Computed values

Task: estimate the DFT-HSE06 result for Pd5Bi [Cmme].
Answer: electronic DOS in a window of about ±0.4 eV centered on the Fermi energy 0.406 states/eV per atom

Q: What does PBEsol+SOC give for KFeO6I [P312] (5 GPa)?
A: The largest on-site spin moment is 1.677 Bohr magnetons and the largest absolute orbital contribution to an atom's magnetic moment is 0.003 Bohr magnetons.

Task: estimate the DFT-PBEsol result for YScO4 [Cm].
Answer: softest optical mode frequency at q = 0 (negative if unstable) 163.9 cm-1

Q: What does PBEsol+DMFT give for Ni2Ga2S5 [P63/mmc]?
A: The calculated VBM–CBM gap is 0.0 eV.

Task: estimate the MACE-MPA-0 (machine-learned potential) result for Lu4BiSbS4 [P4/mmm] (remark: doubtful: it relaxed to a cell whose proportions differ from the given one's by over 8%).
Answer: elastic stiffness constant C11 60.49 GPa, elastic stiffness constant C12 73.97 GPa, elastic stiffness constant C13 30.55 GPa, elastic stiffness constant C33 55.55 GPa and elastic stiffness constant C44 3.07 GPa

Q: What does MACE-MPA-0 (machine-learned potential) give for YAuAg [I4mm]?
A: The atomic volume is 22 A^3/atom.

Q: What does DFT-HSE06 give for ordered MoSe1.5Te0.5 [R3m]?
A: The calculated minimum direct band gap is 1.238 eV and the hole eff. mass (directional harmonic avg.) is 1.018 m_e.
When MoSe1.5Te0.5 (alloy, P63/mmc) is measured, the optical gap is 1.42 eV (1 layer, photoluminescence peak).

Task: estimate the DFT-PBEsol result for MoMnIrGe [F-43m] (ε_[001] = +2%, uniaxial) (remark: doubtful).
Answer: net magnetic moment μ 0.5 μB/atom

Task: estimate the DFT-HSE06 result for Sc2Rh4Au2B [I4/mmm].
Answer: calculated VBM–CBM gap 0.0 eV

Task: estimate the LAK result for InPO4 [P6222] (remark: doubtful).
Answer: hole eff. mass (directional harmonic avg.) 3.968 m_e

Q: What does DFT-r2SCAN give for ZnSeO4 [I41/a] (on the lattice of ZnMoO4)?
A: The average nearest-neighbour interatomic distance is 1.757 Å and the ⟨d_NN⟩ (Se site, 4-fold coordination) is 1.678 Å.

Q: What does HSE06+D3 give for C6H10Br2HgN2S4 [P-1] (6 GPa)?
A: The unit-cell parameter a is 6.877 Å, the unit-cell edge length b is 8.383 Å, the c is 10.20 Å, the D_calc is 3.575 g/cm^3, the average nearest-neighbour interatomic distance is 1.333 Å and the minimum distance from H to its nearest neighbors is 1.021 Å.
Experiment gives C6H10Br2HgN2S4 (P-1) a = 7.623, b = 8.951, c = 10.914 Å (293 K, X-ray diffraction, on the paper's own axes).

Q: What does DFT-PBEsol give for Co2PtSiO4 [Fmm2] (remark: doubtful: it relaxed to a cell whose proportions differ from the given one's by over 8%)?
A: The largest on-site spin moment is 2.323 Bohr magnetons.

Task: estimate the DFT-PBEsol result for Ag2Si3 [P-3m1] (on the lattice of Pt2Si3).
Answer: electronic DOS in a window of about ±0.2 eV centered on the Fermi energy 0.369 states/eV per atom

Q: What does MACE-MPA-0 (machine-learned potential) give for BaCu2Se4 [I41/a]?
A: The bulk modulus is 39 GPa.

Task: estimate the DFT-PBEsol result for CaMgTi4O10 [Amm2].
Answer: atomic volume 14 A^3/atom

Task: estimate the DFT-HSE06 result for Ti4FeRh [P4/mmm].
Answer: calculated VBM–CBM gap 0.0 eV

Q: What does MACE-MPA-0 (machine-learned potential) give for CoPd2NiSi4 [Pm]?
A: The softest optical mode frequency at q = 0 (negative if unstable) is 95.38 cm-1.

Task: estimate the DFT-PBEsol result for NaIn2Br3 [C2/c] (C2 site ordering, fraction of unlike pairs = 56%) (remark: doubtful: it relaxed to a cell whose proportions differ from the given one's by over 8%).
Answer: hole eff. mass (directional harmonic avg.) 0.466 m_e, polycrystalline shear modulus in the Voigt-Reuss-Hill approximation 6.30 GPa, VRH-averaged elastic modulus E 16.81 GPa, highest phonon frequency at q = 0 for the cell used in the calculation 132.5 cm-1, relative energy E_rel (reference: Immm ordering) 2.287 meV per atom and ν_VRH 0.335

Q: What does MGGAC give for ordered Rb0.5K0.5PbBi [P3m1]?
A: The hole eff. mass (directional harmonic avg.) is 0.292 m_e.

Task: estimate the PET-OMat-S (machine-learned potential) result for PtAg3 [I4/mmm].
Answer: bulk modulus 119 GPa

Task: estimate the DFT-PBEsol result for BiAlCl6 [R-3].
Answer: effective mass of electrons 1.02 m_e

Task: estimate the DFT-HSE06 result for CaRhN [P42/mmc].
Answer: electronic DOS in a window of about ±0.2 eV centered on the Fermi energy 0.243 states/eV per atom

Task: estimate the MACE-MPA-0 (machine-learned potential) result for Mn4WIn3 [P4/mmm].
Answer: polycrystalline shear modulus in the Voigt-Reuss-Hill approximation 41.46 GPa, VRH-averaged elastic modulus E 107.5 GPa, elastic stiffness constant C11 144.5 GPa, elastic stiffness constant C12 69.77 GPa, elastic stiffness constant C13 74.15 GPa and elastic stiffness constant C33 90.82 GPa

Task: estimate the MACE-MPA-0 (machine-learned potential) result for La3Ni2N3P2 [I4/mmm].
Answer: E_form -1.2 eV/atom

Q: What does WC give for SrPbMgH6 [P3m1] (+1.2% shear, axes [0001] and [1-100])?
A: The calculated VBM–CBM gap is 1.3 eV.

Q: What does mBJ give for Ca4GaTaO8 [Cmmm] (remark: doubtful)?
A: The effective mass of electrons is 1.35 m_e.

Q: What does mTASK give for BaNb6O16 [Amm2]?
A: The calculated minimum direct band gap is 3.435 eV.

Task: estimate the DFT-HSE06 result for MgTaIr2 [P4/mmm].
Answer: calculated VBM–CBM gap 0.0 eV

Task: estimate the rev-vdW-DF2 result for Mo2VSe2Te4 [P3m1].
Answer: atomic volume 24 A^3/atom

Task: estimate the rVV10 result for In4PbGe3Te4 [Pm].
Answer: E_form -0.1 eV/atom

Task: estimate the DFT-PBEsol result for ZnNbVO6 [Cm] (ε_[100] = +1%, uniaxial).
Answer: effective mass of electrons 2.30 m_e